Computed values

Crystal; Space group; System; Theory; Remark; Result; measured
TaWV2C4; C2/m, no. 12; -; BEEF-vdW; -; formation enthalpy -0.34 eV/atom; -
CSe2 (carbon diselenide); P42/mnm, no. 136; -; GLLB-SC; doubtful; directionally averaged hole effective mass (harmonic mean) 1.175 m₀; -
B2 barium sulfide; -; at p = 6 GPa; r²SCAN; -; volume 25.5 Å3/atom; BaS (Fm-3m) at ambient pressure: volume 32.58 Å³/atom (diffraction)
Mo4ZrN4; I4/m, no. 87; -; r²SCAN; -; electronic density of states near the Fermi level (within about 0.2 eV) 0.418 states/eV per atom; -
Cd3Hg2S4Te; Imm2, no. 44; -; Stillinger-Weber (force field); -; "polycrystalline shear modulus in the Voigt-Reuss-Hill approximation 28.27 GPa; Young's modulus (Voigt–Reuss–Hill average) 73.09 GPa; polycrystalline Poisson's ratio ν (Hill average) 0.292; polycrystalline longitudinal sound velocity 3.934 km s⁻¹; transverse wave speed cT in a polycrystalline solid 2.131 km s⁻¹; θD from the mean sound velocity 237.4 K"; -
Zn3STe2; Imm2, no. 44; -; GGA-PBEsol; -; "polycrystalline shear modulus in the Voigt-Reuss-Hill approximation 26.99 GPa; Young's modulus (Voigt–Reuss–Hill average) 70.03 GPa; polycrystalline Poisson's ratio ν (Hill average) 0.297; polycrystalline longitudinal sound velocity 4.161 km s⁻¹; transverse wave speed cT in a polycrystalline solid 2.235 km s⁻¹"; -
CaLaIn4; F-43m; -; HSE; -; lowest zone-center optical phonon frequency (negative if imaginary) 41.85 cm-1; -
FrK2NbO4; I-42m, no. 121; -; HSE; -; "length of lattice vector a 6.527 Å; c 8.405 Å; mass per unit volume 4.250 g/cm^3; average nearest-neighbor distance ⟨dNN⟩ 2.227 Å; smallest first-neighbour distance of niobium 1.848 Å; maximum first-shell Nb–neighbour separation r_max 1.848 Å"; -
Fe5Si; P-3m1, no. 164; -; PET-OMat-S (machine-learned potential); -; bulk modulus B 166 GPa; -
Ni3AuIn2; P6/mmm, no. 191; -2.4% (0001) biaxial strain, out-of-plane dimension fixed; TPSS; -; "electronic density of states near the Fermi level (within about 0.2 eV) 0.772 states/eV per atom; E(ε) − E(0) 21.69 meV per atom; average in-plane normal stress (+ tensile, − compressive) -8.719 GPa"; -
Ir4CoAl5; P4/mmm, no. 123; -; GGA-PBEsol; -; "electronic density of states near the Fermi level (within about 0.2 eV) 0.242 states/eV per atom; degree of spin polarisation around EF 2.67 %; largest local magnetic moment (spin contribution) 0.310 μB"; -
CdMg4SeTe4; Imm2, no. 44; -; HSE; -; conduction-band effective mass 0.19 m₀; -